GaP5 (space group Cc), at 6 GPa; rev-vdW-DF2; mean atomic volume: 16 Å³ per atom
Al2NiCo (space group P4/mmm); EAM (force field); mean atomic volume: 13 Å³ per atom
InGeP (space group R3m); BLYP; calculated bandgap: 0.0 eV
Nb3V (space group Cmcm); SevenNet-0 (machine-learned potential); VRH shear modulus G: 21.74 GPa; isotropic Young's modulus in the Voigt–Reuss–Hill (VRH) scheme: 62.59 GPa; Poisson's ratio (Voigt–Reuss–Hill average): 0.439; polycrystalline longitudinal sound velocity: 5.039 km/s; transverse acoustic velocity v_T in polycrystalline form: 1.657 km/s; θ_D from elastic constants: 217.2 K; vs lab value: Nb0.75V0.25 (alloy, Im-3m): Debye temperature 278 K (calorimetric)
silicon(II) sulfide (space group Cmc2_1); PBEsol+D3(BJ); DOS near E_F (about ±0.2 eV): 0.032 states/eV per atom
Li3UO4 (space group Cmmm); GGA-PBEsol; mass per unit volume: 6.156 g cm⁻³; mean distance to the closest neighbouring atom: 2.005 angstrom
LaLiSe2 (space group R-3m); GGA-PBEsol; CBM effective mass: 0.45 m_e
wolframite-type MgWO4 (space group P2/c), -1% uniaxial strain along [010]; HSE; mean atomic volume: 11 Å³ per atom; vs lab value: unstrained MgWO4 (P2/c): volume 10.98 Å³/atom (diffraction)
orthorhombic perovskite strontium molybdenum trioxide (space group Imma), -1.6% biaxial strain in the (001) plane; LDA; DOS near E_F (about ±0.4 eV): 0.377 states/eV per atom
Co (space group Fm-3m); EAM (force field); mean atomic volume: 11 Å³ per atom; vs lab value: volume 11.13 Å³/atom (291 K, diffraction)
ZnMnSr2O2SeS (space group P3m1); Hartree-Fock; maximum local spin moment: 4.702 μB
Pb3BeSSe3 (space group Cm); MACE-MPA-0 (machine-learned potential) (remark: without LO-TO splitting); highest Γ-point phonon frequency: 447 cm⁻¹
MgGe12, 2D sheet; LDA; DOS near E_F (about ±0.2 eV): 0.445 states/eV per atom
AgAuCu4 (space group C2/m), -1.5% uniaxial strain along [010]; PET-MAD-S 1.6 (machine-learned potential); mean atomic volume: 14 Å³ per atom
C4H10N2O4 (space group P2_12_12_1); r2SCAN+D3(BJ)-ATM; CBM effective mass: 3.15 m_e
Ni5Co4Mo3 (space group P4/mmm), -1.5% uniaxial strain along [110]; r²SCAN; lattice constant a: 3.535 angstrom; length of lattice vector c: 10.96 angstrom; mass per unit volume: 9.908 g cm⁻³; mean distance to the closest neighbouring atom: 2.477 angstrom; minimum distance from Ni to its nearest neighbors: 2.477 angstrom; maximum distance from Ni to its first-shell neighbors: 2.597 angstrom